Computed values

With SevenNet-l3i5 (machine-learned potential), we obtain for Cu2AgSn2 [P3m1] (remark: without LO-TO splitting) a top zone-centre optical mode of 157 cm⁻¹.

With GGA-PBEsol, we obtain for Si2GeSn [P3m1] (+1.6% uniaxial strain along [11-20]) an a-axis lattice constant of 4.061 Å, a lattice constant c of 6.709 Å, a theoretical density of 4.244 g/cc, an average nearest-neighbour interatomic distance of 2.431 Å, a shortest Ge–neighbor distance in the first coordination shell of 2.461 Å and a longest Ge bond length in the first coordination shell of 2.648 Å.

Calculations on CsBiF6 [R-3] (+3.6% shear strain between [1-100] and [0001]) with PBEsol+D3 (remark: doubtful: the differences between the cells may be largely numerical noise or rounding) yield a m_e* of 1.17 m0.

With PBE+U, we obtain for Mn3FeSi2O8 [P2_1] a magnetic moment per atom of 0.07 μ_B/atom.

Calculations on LiCr2InF8 [I422] with GGA-PBE (remark: doubtful) yield a m_h* (harmonic average over directions) of 5.284 m0.

Calculations on ZrTi2N3 [Immm] (-1% uniaxial strain along [010]) with GGA-PBE yield an a-axis lattice constant of 3.099 Å, a cell length b of 4.353 Å, a lattice constant c of 9.306 Å, a theoretical density of 6.056 g/cc, an average nearest-neighbour interatomic distance of 2.137 Å and a shortest Ti–neighbor distance in the first coordination shell of 2.118 Å.

Calculations on hexagonal diamond (C) (-2% biaxial strain in the (0001) plane) with GGA-PBEsol yield a volume of 5.4 A^3/atom. Experimentally, unstrained C (P63/mmc) has a volume of 5.56 Å³/atom (diffraction).

Calculations on MgZn2S3 [Imm2] with HSE06@PBE yield a calculated E_g^dir of 3.842 eV.

Calculations on PbZnTe2 [P-4m2] with PET-OMAD-S (machine-learned potential) yield a volume of 36.1 A^3/atom.

Calculations on CoPt2Ni [I-4m2] with EAM (force field) yield a lowest zone-center optical phonon frequency (negative if imaginary) of 125.5 cm⁻¹.

Calculations on K3NaTe2O8 [P-3m1] with GGA-PBEsol yield an E_f of -1.40 eV/atom.

With GFN1-xTB (tight binding), we obtain for GaB3N3P [Pmm2] (at 8 GPa) a volume of 9.8 A^3/atom.

With GGA-PBEsol, we obtain for a sheet of Ge2SSe a VBM depth below vacuum of 4.37 eV.

Calculations on In2ZrN2S2 [P-6m2] with GGA-PBE (remark: without LO-TO splitting) yield a top zone-centre optical mode of 582 cm⁻¹.

Calculations on ordered AlAs0.25P0.75 [P-43m] (+1.5% biaxial strain in the (111) plane) with GGA-PBE yield a strain-induced change in total energy of 5.082 meV/atom and a mean in-plane stress σ_∥ (positive = tensile) of 2.516 GPa.

Calculations on zinc-blende BeS with r2SCAN+D4 yield a Poisson's ratio (Hill) of 0.217, a polycrystalline longitudinal sound velocity of 9.018 km/s, a polycrystalline transverse sound velocity of 5.423 km/s and a Debye temperature from elastic constants of 735.5 K.

With r²SCAN, we obtain for Cr3MnGaSn [P4mm] a volume of 13.0 A^3/atom.

Calculations on NaMgP [P6_3mc] with PBE+D3(BJ) yield an E_f of -0.45 eV/atom.

With GGA-PBEsol, we obtain for CsGeI2Br [Pmmm] (-1% biaxial strain in the (001) plane) (remark: without LO-TO splitting) a top zone-centre optical mode of 142 cm⁻¹.

Calculations on a free-standing 2D crystal of GeBi2Te4 (+2% uniaxial strain along a shortest lattice vector) with GGA-PBEsol (remark: doubtful) yield a CBM depth below vacuum of 4.50 eV.

Calculations on Ag3Cd [P6_3/mmc] (+1.5% uniaxial strain along [0001], other dimensions held) with GGA-PBEsol yield an average nearest-neighbour interatomic distance of 2.883 Å, a shortest Cd–neighbor distance in the first coordination shell of 2.901 Å and a longest Cd bond length in the first coordination shell of 2.945 Å.

Calculations on Li5TaO5 [C2/m] with GGA-PBE yield a calculated E_gap of 3.72 eV.

Calculations on ScCu2GaO4 [P-3m1] (+1.5% biaxial strain in the (0001) plane) with r²SCAN yield a volume of 12.1 A^3/atom.

With r²SCAN, we obtain for SnWO5 [I4mm] (remark: doubtful: it includes the strain energy of another functional's geometry) an E_f of -1.85 eV/atom.